First-principles data

When Cu₃BiTe₄ (space group #12) is calculated with DFT-PBEsol, the electronic DOS in a window of about ±0.2 eV centered on the Fermi energy is 0.403 states/eV per atom. When body-centered cubic V (+0.75% uniaxial deformation along [111]) is calculated with DFT-PBEsol, the phonon resistivity ρph perpendicular to c at T = 300 K is 24.53 μΩ cm, the c-axis electron-phonon resistivity at 300 K is 24.40 μΩ cm, the electron-phonon coupling parameter is 1.616 and the electron mean free path λ (300 K) is 1.578 nm. When unstrained V (Im-3m) is measured, the resistivity is 20.1 μΩ cm (298 K) and the electron–phonon coupling constant is 0.6 (empirical, from tunnelling, Tc and specific heat). When unstrained V (bcc, Im-3m) is measured, the resistivity is 20 μΩ cm (298 K). When HfTiNbSn (space group #99) is calculated with DFT-HSE06, the bulk modulus B0 is 132 GPa. When BiNO₂F₆ (space group #65) is calculated with rVV10 (remark: without LO-TO splitting), the maximum zone-center phonon frequency (no LO-TO splitting) is 2317 cm⁻¹. We ran DFT-HSE06 on TiTaWAg (space group #99) and found that its electronic DOS in a window of about ±0.2 eV centered on the Fermi energy is 0.805 states/eV per atom and its mean Fermi velocity ⟨vF⟩ is 3.809 10⁵ m/s. We ran DFT (LDA) on MgSeO (space group #198) and found that its harmonic mean of the directional hole effective masses is 1.232 m_0. We ran DFT (LDA) on Zr₂CoSi₂ (space group #12) and found that its electronic DOS in a window of about ±0.2 eV centered on the Fermi energy is 0.724 states/eV per atom. We ran DFT-r2SCAN on Ir₅Pt₃ (space group #123) (at a pressure of 5 GPa) and found that its electronic DOS in a window of about ±0.2 eV centered on the Fermi energy is 1.190 states/eV per atom. When MgZrFe₄ (space group #216) is calculated with EAM (force field), the shear modulus (VRH average) is 88.03 GPa, the E_VRH is 228.0 GPa, the elastic stiffness coefficient c11 is 286.9 GPa, the elastic stiffness coefficient c12 is 134.8 GPa, the elastic stiffness coefficient c44 is 97.08 GPa and the Poisson's ratio (Voigt–Reuss–Hill average) is 0.295. We ran DFT-r2SCAN on BaZn₃Si (space group #160) and found that its ΔHf is -0.07 eV per atom. When Ca₄Ir₂InGaN₂ (space group #139) is calculated with DFT-HSE06 (remark: doubtful: the cell and its end members may not have kept one structure), the excess enthalpy over a mechanical mixture of P4/mmm Ca₂IrInN and P4/mmm Ca₂IrGaN is 2.299 meV atom⁻¹. We ran DFT-r2SCAN on HfZrGe₂O₈ (space group #119) (biaxially strained by +3% in the (100) plane) and found that its static relative permittivity is 17.8. We ran B1WC on RbNaMg₂Sb₂ (space group #99) (using the RbNaMg₂As₂ cell parameters) and found that its calculated minimum direct band gap is 1.934 eV. When Rh₂CdHg₃ (space group #65) is calculated with WC, the electronic DOS in a window of about ±0.2 eV centered on the Fermi energy is 0.379 states/eV per atom. We ran TM on TaGe₂ (space group #180) (at a pressure of 10 GPa) (remark: doubtful: the cell isn't fully relaxed) and found that its average volume per atom is 15.0 A^3/atom. In the lab, TaGe2 (P6222) at ambient pressure shows a volume of 15.79 Å³/atom (diffraction). We ran MACE-MPA-0 (machine-learned potential) on RuMo₃C₂N₂ (space group #164) and found that its elastic stiffness coefficient c44 is 133.8 GPa, its Poisson's ratio (Voigt–Reuss–Hill average) is 0.311, its polycrystalline longitudinal sound velocity is 7.807 km/s, its transverse acoustic velocity vT in polycrystalline form is 4.090 km/s and its Debye temperature (elastic) is 632.4 K.